DFT results

* Si<sub>2</sub>CSn (Fmm2), under uniaxial strain of -1% in the [001] direction: PBE calculated E<sub>g</sub> 0.00 eV
* alpha-ThSi2-type calcium disilicide: vdW-DF-C09 calculated E<sub>g</sub> 0.00 eV; vs measured: band gap = 0 eV (a metal, no gap)